Simulation summary

Calculations on PbS (P6_3mc) with rev-vdW-DF2 yield a volume of 27.0 Å³ per atom. As measured, PbS (Fm-3m) has a volume of 26.06 Å³/atom (250 K, diffraction).
With GFN1-xTB (tight binding), we obtain for O8Ru3Ti (C2/m) (uniaxially strained by -2% along [001]) a volume of 10.1 Å³ per atom.